Task: estimate the r²SCAN result for MoOS [P4/nmm] (on the lattice of ZrOS).
Answer: density of states within about 0.2 eV of the Fermi level 0.925 states/eV per atom

Q: What does GGA-PBEsol give for Al4PAs2Sb [Pmm2] (+3% biaxial strain in the (001) plane)?
A: The lattice constant a is 4.187 Å, the lattice constant b is 8.394 Å, the lattice constant c is 5.538 Å, the density is 3.502 g/cm³, the mean distance to the nearest neighbour is 2.466 Å and the shortest distance from P to its first shell of neighbours is 2.387 Å.

Task: estimate the r²SCAN result for Hf₃ZrO₈ (hafnium zirconium oxide) [No. 1] (biaxial ε_∥ = -0.75%, (001) plane).
Answer: computed band gap 4.69 eV

Q: What does GGA-PBEsol give for a free-standing 2D crystal of Bi4 Se1 Te5 (uniaxial strain ε_yy = +3.6%, y in-plane and ⊥ shortest lattice vector)?
A: The ionization potential is 5.38 eV.

Q: What does MACE-MPA-0 (machine-learned potential) give for BaNi₂GaSi (barium nickel gallium silicide) [No. 107]?
A: The bulk modulus is 48 GPa.

Q: What does DFT-LDA give for Si (at 1.5 gigapascals)?
A: The computed band gap is 0.43 eV.
In experiments on Si (diamond cubic, Fd-3m) at ambient pressure, the band gap is 1.1 eV.

Q: What does r²SCAN give for MoV3Se8 [C2/m]?
A: The energy of formation is -0.71 eV per atom.

Task: estimate the GGA-PBE result for WMo2 [Fmmm] (-1.5% biaxial strain in the (001) plane).
Answer: lowest optical phonon at the zone centre (negative if imaginary) 125.8 cm⁻¹

Q: What does HSE06@PBE give for Ba2MgBr6 [P-3m1]?
A: The computed smallest direct gap is 4.393 eV.

Q: What does GGA-PBEsol give for Ge5 Si6 Sn1 [No. 156] (uniaxial strain ε = +2% along [0001])?
A: The mean transverse strain is -0.398 %.

Q: What does MACE-MPA-0 (machine-learned potential) give for TaRuS₄ (tantalum ruthenium sulfide) [No. 14] (remark: without LO-TO splitting)?
A: The top optical phonon is 348 cm⁻¹.

Task: estimate the GGA-PBEsol result for CdMnSe₂ (cadmium manganese selenide) [No. 166] (biaxial ε_∥ = -1.2%, (0001) plane).
Answer: density of states within about 0.4 eV of the Fermi level 0.239 states/eV per atom, largest spin moment on one atom 4.149 μB, energy relative to the unstrained cell 1.853 meV/atom and mean in-plane stress, positive in tension -1.133 GPa

Q: What does LAK give for CaNbO2S [P4/mmm]?
A: The energy of formation is -2.39 eV per atom.

Task: estimate the GGA-PBE result for NaBiTi₂O₆ (sodium bismuth titanium oxide) [No. 12] (biaxial ε_∥ = -2%, (100) plane) (remark: doubtful).
Answer: hole mass (harmonic mean over directions) 1.702 m_e

Task: estimate the rev-vdW-DF2 result for Bi2 Ge3 Te6 [No. 160] (biaxial ε_∥ = +1.6%, (0001) plane).
Answer: strain normal to the (0001) plane -1.586 %

Q: What does PBE+D3(BJ) give for Hf2ZrS5Se [P3m1] (+0.75% biaxial strain in the (0001) plane)?
A: The volume is 22.3 Å³ per atom.